DFT results

SevenNet-l3i5 (machine-learned potential) gives yttrium scandium indium nitride (YSc2In2N5) (P1) an average volume per atom of 12.8 Å3/atom.
GGA-PBE gives GePdPtSiTi2 (Pmm2) a unit-cell parameter a of 4.187 Å, a b-axis length of 4.196 Å, a lattice parameter c of 5.934 Å, a volumetric mass density of 7.932 g/cm^3 and an average distance from each atom to its closest neighbor of 2.555 Å.
GGA-PBEsol predicts that spinel Mg2O4Si (uniaxial strain ε = -0.8% along [110]) has an average volume per atom of 9.4 Å3/atom. As measured, unstrained Mg2O4Si (Fd-3m) has a volume of 9.36 Å³/atom (diffraction).
GGA-PBEsol predicts that GaInNSb (R3m) (+1.6% isotropic strain within the (0001) plane) has an average volume per atom of 21.9 Å3/atom.
PET-OMat-S (machine-learned potential) gives a sheet of SnPbSeTe (remark: doubtful: it includes the strain energy of another functional's geometry) an E_form of -0.37 eV/atom.
r²SCAN predicts that indium lead iodide (InPbI3) (Cmcm) (remark: without LO-TO splitting) has a highest optical phonon frequency at Γ of 103 cm^-1.
HSE gives a nanosheet of As2Te3 an electron affinity χ of 3.97 eV.
GGA-PBE predicts that L12 Fe3Pt (remark: without LO-TO splitting) has a highest optical phonon frequency at Γ of 270 cm^-1.